First-principles data

CoCu in #194 / PET-OMat-S (machine-learned potential) / cell volume per atom 11.3 Å³ per atom
MgSi3 in #187 / RPBE / cell volume per atom 16.9 Å³ per atom
Mg2AsCl in #156 / r2SCAN+D3(BJ) / cell volume per atom 22.5 Å³ per atom
lanthanum(III) oxide (La2O3) in #115 / GGA-PBEsol / cell volume per atom 18.1 Å³ per atom [expt.: La2O3 (Ia-3): volume = 18.62 Å³/atom (diffraction)]
CrCo3 in #166 / GGA-PBE / cell volume per atom 10.9 Å³ per atom
MgZnSi2O6 in Cm, +1% uniaxial strain along [010] / PET-OMat-S (machine-learned potential) / cell volume per atom 10.7 Å³ per atom
MgLa2BiO6 in R-3, at 8 GPa / r²SCAN / cell volume per atom 13.3 Å³ per atom
NaLi2H3 in P-3m1 / MACE-MPA-0 (machine-learned potential) / cell volume per atom 10.0 Å³ per atom